NaAgPbSe2 [P2/c] / DFT-r2SCAN / formation energy per atom -0.64 eV atom⁻¹
Ni2AuIn4 [R-3m] / AM05 (remark: doubtful: it includes the strain energy of another functional's geometry) / formation energy per atom -0.13 eV atom⁻¹
VGaF3 [#221] / r2SCAN+rVV10 / formation energy per atom -2.43 eV atom⁻¹
Au2Cu3NiIn2 [#38] / r2SCAN+rVV10 (remark: doubtful: it includes the strain energy of another functional's geometry) / formation energy per atom -0.04 eV atom⁻¹
Pb3CdTe4 [P-43m] / DFT-PBEsol / formation energy per atom -0.13 eV atom⁻¹
Ge2SnS3 [#164] / PET-OMAD-S (machine-learned potential) / formation energy per atom -0.33 eV atom⁻¹
Sc5Hf3N8 [#166] / DFT-PBEsol / formation energy per atom -2.08 eV atom⁻¹
Pb2LaNbO6 [#12] / DFT (LDA) (remark: doubtful: it includes the strain energy of another functional's geometry) / formation energy per atom -2.52 eV atom⁻¹
C10H10Cl4N2Zn [#14] / rVV10 / formation energy per atom -0.36 eV atom⁻¹
Rh6SnPb [#12], ordered C2/m structure / DFT-r2SCAN / formation energy per atom -0.12 eV atom⁻¹
PbSi4O9 [C2] / MACE-MPA-0 (machine-learned potential) / formation energy per atom -2.66 eV atom⁻¹
Mg2GdAg [#139] / DFT-HSE06 / formation energy per atom -0.08 eV atom⁻¹
CuZn7 [#225] / SevenNet-0 (machine-learned potential) / formation energy per atom -0.03 eV atom⁻¹
antiperovskite Ca3SnO / AM05 (remark: doubtful: it includes the strain energy of another functional's geometry) / formation energy per atom -1.62 eV atom⁻¹
TiCrN [#129] / rVV10 / formation energy per atom -1.15 eV atom⁻¹
Cr3Mn [#63] / DFT-r2SCAN (remark: doubtful: it includes the strain energy of another functional's geometry) / formation energy per atom 0.34 eV atom⁻¹
Mg2HfAu2Ga2 [#166] / PET-OMat-S (machine-learned potential) / formation energy per atom -0.43 eV atom⁻¹
Li2CaAg2Bi2 [#166] / PET-OMAD-S (machine-learned potential) / formation energy per atom -0.45 eV atom⁻¹
Cs3SO4Br [#215] / PBEsol+D3 / formation energy per atom -1.86 eV atom⁻¹
Co2As [I4/mmm] / r2SCAN-L / formation energy per atom -0.06 eV atom⁻¹; vs measured: Co2As (phase not stated): formation enthalpy -39.7 kJ/mol (298.15 K)
Ta4AuC2P [#187] / MS-PBEl (remark: doubtful: it includes the strain energy of another functional's geometry) / formation energy per atom -0.59 eV atom⁻¹
Li3MgRh4Zn4 [#8] / DFT-HSE06 / formation energy per atom -0.38 eV atom⁻¹
Hf3Zr3PtSb2 [#189] / MS0 / formation energy per atom -0.82 eV atom⁻¹
Sr2Si3O8 [#12] / DFT-r2SCAN / formation energy per atom -3.02 eV atom⁻¹
IrNi3Cu2 [#164] / DFT-HSE06 (remark: doubtful) / formation energy per atom -0.03 eV atom⁻¹
Heusler MnCo2Sn / DFT-PBEsol / formation energy per atom -0.11 eV atom⁻¹; vs measured: formation enthalpy -62.5 kJ/mol, or -0.162 eV per atom (give or take 0.029, at 298 K, by direct synthesis calorimetry)
BaAu2SiS3Se [C2], C2 order with 40% unlike pairs / DFT-r2SCAN / formation energy per atom -0.97 eV atom⁻¹
Pb2Hf7O16 [#148] / DFT-r2SCAN / formation energy per atom -3.49 eV atom⁻¹
Ag8Si [#139] / MACE-MPA-0 (machine-learned potential) / formation energy per atom 0.07 eV atom⁻¹
RuAsSe [#4] / TM (remark: doubtful: it includes the strain energy of another functional's geometry) / formation energy per atom -0.45 eV atom⁻¹
Be2Hg3S4Se [#44] / DFT-PBEsol / formation energy per atom -0.44 eV atom⁻¹
MgZr3Pt2 [P4/mmm] / DFT-PBEsol / formation energy per atom -0.62 eV atom⁻¹